Computed values

PBEsol run on LaYO3 (R-3, no. 148), -0.75% biaxial strain in the (11-20) plane finished: electron band mass = 0.58 m0
r2SCAN+rVV10 run on MnCrF6 (R-3, no. 148) finished: formation energy from the elements = -2.96 eV/atom
PBEsol run on Ti3Pt (Cmcm, no. 63), on the lattice of Hf3Pt finished: mean nearest-neighbor separation = 2.664 Å, Ti-site bond distance averaged over the first neighbor shell = 3.083 Å
PBEsol run on Ru3WGe4 (R3) finished: volumetric mass density = 11.22 g/cm³, mean nearest-neighbor separation = 2.452 Å, lattice constant a = 6.890 Å, c-axis lattice parameter = 8.396 Å, average distance from the W site to its 13 nearest neighbors = 2.782 Å
PBEsol run on InGa6N3As4 (R3m, no. 160) finished: volume = 18.2 Å3/atom
HSE06 run on Cu2MnSiS3Se (Cm, no. 8) finished: minimum first-shell distance around Se = 2.271 Å, distance from selenium to the furthest atom in its first coordination sphere = 2.563 Å
PBEsol run on InAl4N2As3 (I-4m2, no. 119) finished: electronic density of states near the Fermi level (within about 0.2 eV) = 0.130 states/eV per atom, G_Hill = 33.96 GPa, Young's modulus (Voigt–Reuss–Hill average) = 91.07 GPa, elastic stiffness coefficient c11 = 140.8 GPa, elastic stiffness coefficient c12 = 84.89 GPa, elastic stiffness coefficient c13 = 80.71 GPa
MACE-MPA-0 (machine-learned potential) run on Co7Ni3 (C2/m, no. 12) finished: formation energy from the elements = 0.00 eV/atom
LDA run on IrPt5 (C2/m) finished: electronic density of states near the Fermi level (within about 0.2 eV) = 1.605 states/eV per atom
PBEsol run on Mo (Im-3m) finished: electronic density of states near the Fermi level (within about 0.2 eV) = 0.629 states/eV per atom, mean carrier speed at the Fermi energy = 7.960 10⁵ m/s, G_Hill = 129.5 GPa, Young's modulus (Voigt–Reuss–Hill average) = 336.2 GPa, elastic stiffness coefficient c11 = 492.8 GPa, elastic stiffness coefficient c12 = 170.0 GPa [expt.: shear modulus 125.1 GPa (ultrasonic interferometry), Young's modulus 324 GPa (bcc), C11 460 GPa (bcc), C12 172 GPa (single crystal, 293 K)]
MACE-MPA-0 (machine-learned potential) run on U2PtC2 (I4/mmm, no. 139) finished: bulk modulus B0 = 162 GPa
SevenNet-0 (machine-learned potential) run on Sc3O (P63/mcm) finished: formation energy from the elements = -1.54 eV/atom